First-principles data

Task: estimate the HSE06@PBE result for monoclinic ordered Sn0.5Si0.5O2 [No. 3].
Answer: computed band gap 4.52 eV

Task: estimate the rev-vdW-DF2 result for ScAlN2 [R-3m].
Answer: computed band gap 0.78 eV

Q: What does HSE06@PBE give for monoclinic Pb3S2Se [No. 8]?
A: The computed band gap is 0.79 eV.

Task: estimate the DFT-HSE06 result for hexagonal CuAlS2 [No. 194] (on the lattice of CuGaS2).
Answer: computed band gap 2.51 eV
As measured, unstrained CuAlS2 (chalcopyrite, I-42d) has a band gap of 3.5 eV (298 K).

Task: estimate the GFN1-xTB (tight binding) result for 3R-MoSSe (-2% uniaxial strain along [11-20]).
Answer: computed band gap 1.13 eV
Experimentally, MoSSe (Janus 1H monolayer, P3m1) has an optical gap of 1.75 eV (monolayer, 77 K, photoluminescence).

Task: estimate the PBE0 result for cuprite (Cu2O).
Answer: computed band gap 2.83 eV
In experiments on Cu2O (Pn-3m), the band gap is 2.2 eV (direct).

Q: What does HSE06@PBE give for cubic RbHgF3 [No. 221] (+2% biaxial strain in the (001) plane)?
A: The computed band gap is 2.42 eV.

Task: estimate the SCAN result for trigonal CdZn5S5Se [No. 156].
Answer: computed band gap 1.65 eV